Simulation summary

Li2ZrF6 (P-31m, trigonal) | r²SCAN+rVV10 | net magnetic moment 0.00 μB/atom
lucabindiite (KAs4O6Cl) | r²SCAN+rVV10 | net magnetic moment 0.00 μB/atom
Ni6Ge2Si (P-62m, hexagonal) | r²SCAN | net magnetic moment 0.00 μB/atom
ordered Mg0.25Cd0.75Te (P-43m, cubic) | r²SCAN+rVV10 | net magnetic moment 0.00 μB/atom
ThAs (Fm-3m) | r²SCAN+rVV10 | net magnetic moment 0.00 μB/atom
MgCu4In (F-43m, cubic) | r²SCAN | net magnetic moment 0.00 μB/atom
EuRhIn2 (Cmcm) | r²SCAN | net magnetic moment 1.74 μB/atom
Sr11Te9Cl4 (R-3m, rhombohedral) | r²SCAN+rVV10 | net magnetic moment 0.00 μB/atom
PbTa2O6 (C2/c, monoclinic) | r²SCAN | net magnetic moment 0.00 μB/atom
GdNi2B2C (I4/mmm) | r²SCAN (remark: the magnetic order is undecided) | net magnetic moment 1.21 μB/atom; vs observed: saturation moment per atom = 1.2 μB (single crystal, in a saturating field, 1.5 K, extraction magnetometry)
alpha-Zn3P2 (P4_2/nmc, tetragonal) | r²SCAN | net magnetic moment 0.00 μB/atom
PbTiO3 (P4mm, tetragonal) | LDA | net magnetic moment 0.00 μB/atom